[hybrid DFT (HSE06)] LiHCl2 [Pmn21]: calculated band gap = 7.02 eV
[r2SCAN with independent particles and G0W0's gap] wolframite-type indium niobate: independent-particle electronic dielectric constant = 4.51
[DFT (PBE)] LaCeSi4 [P6/mmm, #191]: enthalpy of formation = -0.64 eV/atom
[a learned potential, on a structure that the potential relaxed and DFT didn't] Nb3As2Se5 [Fmmm, #69]: volume after relaxation with a machine-learning interatomic potential instead of DFT = 18.66 Å^3/atom, energy of formation ΔEf from a machine-learned interatomic potential at the geometry optimized with that potential rather than DFT = -0.785 eV/atom, MLIP energy above competing phases (MLIP-relaxed structure, no DFT relaxation) = 43 meV per atom
[DFT (r2SCAN)] LaIn3 [Pm-3m, #221]: ρ(300 K) = 17.4 uOhm cm; vs experiment: resistivity = 15.7 μΩ cm (AuCu3 type, single crystal, 300 K, four-probe dc)
[r2SCAN+rVV10] MoTe2 [Pmn21]: calculated band gap = 0.00 eV; vs experiment: MoTe2 (2H, P63/mmc): band gap = 1.0 eV
[DFT (r2SCAN)] RbNa8Ga3P6 [Pnma, #62]: V/N = 23.5 Å^3/atom; vs experiment: volume = 23.76 Å³/atom (200 K, diffraction)
[the Bethe-Salpeter equation (on r2SCAN's bands)] SrCaO2 [R-3m, #166], gap: G0W0: S1 exciton binding energy (BSE) = 0.536 eV, energy offset ΔE of the lowest optically bright exciton from the lowest singlet state = 0.000 meV, total oscillator strength f_tot of the first bright exciton = 0.83 per nm³, polarization-maximized oscillator strength of the lowest bright excitonic transition = 1.2 per nm³, ΔEST = 55.6 meV
[DFT (r2SCAN)] Y2RhB6 [Pmma]: mass density = 5.90 g cm⁻³, energy relative to competing phases = 53 meV per atom, cohesive energy per atom = 6.31 eV/atom, density of states at the Fermi level = 0.34 per eV per atom
[DFT (r2SCAN)] MgMoN2 [P63/mmc]: shear elastic modulus = 204 GPa, Young's modulus of elasticity = 488 GPa
[hybrid DFT (HSE06)] Rb2AgScF6 [R-3, #148]: calculated band gap = 5.30 eV
[DFT (r2SCAN)] AcPO4 [Cmcm, #63]: enthalpy of formation = -3.30 eV/atom
[hybrid DFT (HSE06)] ternary skutterudite Ge3Ir2S3 [R-3]: calculated band gap = 1.60 eV
[r2SCAN, harmonic] La4Pt2Au [Fdd2, #43]: frequency of the lowest-lying optic mode at the Brillouin-zone centre (r²SCAN, imaginary taken as negative) = 21 cm-1, maximum Γ-point phonon frequency ω_max (r²SCAN, no non-analytic term correction) = 129 cm-1, lowest r2SCAN phonon frequency at zone-boundary points q = G/2 (negative if imaginary) = 11 cm-1, r2SCAN imaginary soft-mode frequency (most negative value, 0 if none) = 0 cm-1, maximum phonon energy ħω_max (r²SCAN) = 129 cm-1, r2SCAN phonon frequency averaged over all modes = 74 cm-1
[PBE0] Rb2Po2O5 [Pba2]: calculated direct gap Eg^dir = 3.26 eV, mass density = 6.28 g cm⁻³
[DFT (r2SCAN)] Hf2NbN3 [P-3m1]: enthalpy of formation = -1.64 eV/atom
[DFT (r2SCAN)] Cs3AsO4 [Imm2]: static dielectric constant ε0 = 8.5
[r2SCAN+rVV10] K2Ti2Sn2O7 [P-3m1, #164]: enthalpy of formation = -2.50 eV/atom
[r2SCAN+rVV10] PdP4S5 [P42/mnm, #136]: wavenumber of the softest optical phonon = 21 cm-1, highest Γ-point phonon frequency including LO–TO splitting = 500 cm-1
[r2SCAN+D4] Cd3SCl4 [P3m1, #156]: mass density = 4.44 g cm⁻³, energy relative to competing phases = 31 meV per atom
[a learned potential, on a structure that the potential relaxed and DFT didn't] LiYB4 [Cmmm, #65]: volume after relaxation with a machine-learning interatomic potential instead of DFT = 10.08 Å^3/atom, energy of formation ΔEf from a machine-learned interatomic potential at the geometry optimized with that potential rather than DFT = -0.438 eV/atom, MLIP energy above competing phases (MLIP-relaxed structure, no DFT relaxation) = 94 meV per atom
[r2SCAN+D4] 2H-MoS2 [P63/mmc]: conduction-band density of states effective mass = 3.44 m₀, minimum CB to CB+1 separation ΔE_min around the CBM = 0.00 eV, effective electron mass mn* in the direction of lowest mass = 0.58 m₀, heaviest principal electron mass = 1.19 m₀, vertical energy gap from the conduction band edge to the next band up = 0.70 eV, hole DOS mass = 0.77 m₀; vs experiment: MoS2 (P63/mmc): electron mass = 0.85 m_e (approximate, electron-doped surface layer, density of order 1e13 cm-2, ARPES)
[r2SCAN+rVV10] PtP2H2 [P21/c, #14]: mass density = 6.35 g cm⁻³, energy relative to competing phases = 94 meV per atom, cohesive energy per atom = 3.96 eV/atom
[r2SCAN+rVV10] PrPt4B [P6/mmm, #191] (remark: 4f moments left out): net magnetization = 0.00 Bohr magnetons per atom
[DFT (r2SCAN)] Ti2B2C [R-3m, #166]: smallest principal value of the phonon-limited resistivity tensor at 300 K = 6.39 uOhm cm, ratio of the largest to the smallest principal resistivity = 1.05, electrical resistivity due to phonon scattering at 77 K, calculated with Ziman's formula and the r2SCAN functional = 0.17 uOhm cm, temperature coefficient of the phonon-limited resistivity at 300 K in r2SCAN = 0.564 % per K, r2SCAN Drude scattering time τ at 300 K = 51.2 fs, r2SCAN plasma frequency = 3.80 eV
[evGW0] CsLi3S2 [C2/m, #12]: calculated band gap = 5.58 eV
[DFT (r2SCAN)] RbBa3Bi4O12 [R32, #155]: V/N = 16.2 Å^3/atom
[DFT (PBEsol)] LiIn2 [Cmcm]: ρ(300 K) = 29.6 uOhm cm
[r2SCAN, of the electrons alone, at long wavelengths] monoclinic zirconia [P21/c, #14]: refractive index anisotropy (Δn) = 0.104, optical index n = 2.209; vs experiment: size of the birefringence = 0.07 (baddeleyite, greatest minus least index), refractive index = 2.2 (baddeleyite, at 589 nm)
[DFT (r2SCAN)] RbMgAlF6 [Imma, #74]: high-frequency dielectric constant = 1.93
[DFT (r2SCAN)] BaPbAlNbO6 [F-43m, #216]: mass density = 7.52 g cm⁻³, energy relative to competing phases = 45 meV per atom, cohesive energy per atom = 5.98 eV/atom
[DFT (PBE)] ZrCu4Sn [F-43m]: enthalpy of formation = -0.07 eV/atom